Calculated properties

tetragonal ordered Sc0.75Ga0.25N (I4/mmm, tetragonal), under 10 GPa pressure; PBEsol on HSE06 bands+SOC; 300 K electron mobility averaged over x, y and z 431.1 cm2/V·s; 300 K electron mobility parallel to the basal plane 582.2 cm2/V·s; μ_e along c at 300 K 128.8 cm2/V·s; μ_p at 300 K (isotropic average) 214.6 cm2/V·s; μ_h (⊥ c, 300 K) 236.5 cm2/V·s; mobility of holes in the c direction at 300 K 170.9 cm2/V·s
RbLiCdSe2 (I-4m2); PBEsol on HSE06 bands+SOC; 300 K electron mobility averaged over x, y and z 125.8 cm2/V·s; 300 K electron mobility parallel to the basal plane 129.0 cm2/V·s; μ_e along c at 300 K 119.4 cm2/V·s
3C-aluminum nitride, under 4 GPa pressure; PBEsol on HSE06 bands+SOC; 300 K electron mobility averaged over x, y and z 602.3 cm2/V·s; μ_p at 300 K (isotropic average) 25.88 cm2/V·s; vs experiment: AlN (P63mc) at ambient pressure: electron mobility = 426 cm²/(V s); AlN (wurtzite, P63mc) at ambient pressure: hole mobility = 14 cm²/(V s) (highest value)
r-boron nitride, (0001)-plane biaxial strain: -1%; PBEsol on HSE06 bands+SOC (remark: doubtful: the result may have an error that comes from the set-up or the analysis); 300 K electron mobility averaged over x, y and z 173.6 cm2/V·s; electron mobility at 300 K averaged over directions in the strained plane 188.6 cm2/V·s; cross-plane electron mobility (normal to the strained plane, 300 K) 143.6 cm2/V·s; μ_p at 300 K (isotropic average) 134.1 cm2/V·s; mean in-plane hole mobility at 300 K (plane of strain) 189.3 cm2/V·s; hole mobility perpendicular to the strained plane at 300 K 23.44 cm2/V·s; vs experiment: BN (cubic, F-43m): hole mobility = 500 cm²/(V s) (5e+18 carriers per cm³, Hall mobility, p-type); unstrained BN (cubic, F-43m): electron mobility = 200 cm²/(V s) (300 K)
trigonal aluminium telluride (P3m1, trigonal); PBEsol on HSE06 bands+SOC; 300 K electron mobility averaged over x, y and z 186.2 cm2/V·s; 300 K electron mobility parallel to the basal plane 198.8 cm2/V·s; μ_e along c at 300 K 160.8 cm2/V·s; μ_p at 300 K (isotropic average) 24.82 cm2/V·s; μ_h (⊥ c, 300 K) 33.83 cm2/V·s; mobility of holes in the c direction at 300 K 6.798 cm2/V·s
trigonal ordered AlP0.5Sb0.5 (P3m1, trigonal), (0001)-plane biaxial strain: +1%; PBEsol on HSE06 bands+SOC; 300 K electron mobility averaged over x, y and z 1659 cm2/V·s; electron mobility at 300 K averaged over directions in the strained plane 1833 cm2/V·s; cross-plane electron mobility (normal to the strained plane, 300 K) 1310 cm2/V·s; μ_p at 300 K (isotropic average) 546.4 cm2/V·s; mean in-plane hole mobility at 300 K (plane of strain) 753.7 cm2/V·s; hole mobility perpendicular to the strained plane at 300 K 131.8 cm2/V·s
hexagonal ordered Mg0.5Zn0.5O (P6_3mc, hexagonal); PBEsol on HSE06 bands+SOC; 300 K electron mobility averaged over x, y and z 240.1 cm2/V·s; 300 K electron mobility parallel to the basal plane 258.1 cm2/V·s; μ_e along c at 300 K 204.1 cm2/V·s
half-Heusler SnPtZr, -3% [001] uniaxial strain; PBEsol on HSE06 bands+SOC; 300 K electron mobility averaged over x, y and z 94.82 cm2/V·s; longitudinal electron mobility (parallel to stress, 300 K) 70.62 cm2/V·s; mean electron mobility transverse to the applied stress at 300 K 106.9 cm2/V·s; μ_p at 300 K (isotropic average) 239.6 cm2/V·s; μ_p (∥ stress, 300 K) 281.5 cm2/V·s; average μ_h normal to the stress axis at 300 K 218.6 cm2/V·s
tetragonal AlReGe (P4/nmm, tetragonal); PBEsol on HSE06 bands+SOC; 300 K electron mobility averaged over x, y and z 198.2 cm2/V·s; 300 K electron mobility parallel to the basal plane 171.3 cm2/V·s; μ_e along c at 300 K 252.0 cm2/V·s
4H-tin(IV) sulfide (P6_3mc, hexagonal), under 1.5 GPa pressure; PBEsol on HSE06 bands+SOC; 300 K electron mobility averaged over x, y and z 119.9 cm2/V·s; 300 K electron mobility parallel to the basal plane 122.4 cm2/V·s; μ_e along c at 300 K 114.9 cm2/V·s; μ_p at 300 K (isotropic average) 13.18 cm2/V·s; μ_h (⊥ c, 300 K) 3.396 cm2/V·s; mobility of holes in the c direction at 300 K 32.73 cm2/V·s; vs experiment: SnS2 (P-3m1): electron mobility = 46 cm²/(V s) (single crystal, 298 K, n-type, vapor transport, annealed 500 C in sulfur); SnS2 (P-3m1) at ambient pressure: electron mobility = 51.5 cm²/(V s) (295 K, Hall mobility, highest value in a review's table)
rutile germanium oxide (P4_2/mnm, tetragonal), strained +4.5% in shear between [001] and [100]; PBEsol on HSE06 bands+SOC; 300 K electron mobility averaged over x, y and z 418.3 cm2/V·s
LiAgS (F-43m); PBEsol on HSE06 bands+SOC; 300 K electron mobility averaged over x, y and z 250.6 cm2/V·s; μ_p at 300 K (isotropic average) 31.26 cm2/V·s
cubic ordered Ga0.75Al0.25N (P-43m, cubic); PBEsol on HSE06 bands+SOC; 300 K electron mobility averaged over x, y and z 1338 cm2/V·s; longitudinal electron mobility (parallel to stress, 300 K) 1338 cm2/V·s; mean electron mobility transverse to the applied stress at 300 K 1338 cm2/V·s; vs experiment: Ga0.75Al0.25N (alloy, amorphous): electron mobility = 63.1 cm²/(V s) (film, 4.6e+10 carriers per cm³, Hall mobility, undoped, pulsed laser deposited)
MgGeP2 (P-4m2), -0.5% uniaxial strain along [100]; PBEsol on HSE06 bands+SOC; 300 K electron mobility averaged over x, y and z 1008 cm2/V·s; longitudinal electron mobility (parallel to stress, 300 K) 698.2 cm2/V·s; mean electron mobility transverse to the applied stress at 300 K 1163 cm2/V·s; μ_p at 300 K (isotropic average) 71.56 cm2/V·s; μ_p (∥ stress, 300 K) 154.6 cm2/V·s; average μ_h normal to the stress axis at 300 K 30.04 cm2/V·s
KYTe2 (R3m); PBEsol on HSE06 bands+SOC; 300 K electron mobility averaged over x, y and z 25.37 cm2/V·s; 300 K electron mobility parallel to the basal plane 31.45 cm2/V·s; μ_e along c at 300 K 13.22 cm2/V·s; μ_p at 300 K (isotropic average) 43.06 cm2/V·s; μ_h (⊥ c, 300 K) 62.63 cm2/V·s; mobility of holes in the c direction at 300 K 3.915 cm2/V·s
monoclinic InNaS2 (C2, monoclinic); PBEsol on HSE06 bands+SOC; 300 K electron mobility averaged over x, y and z 122.2 cm2/V·s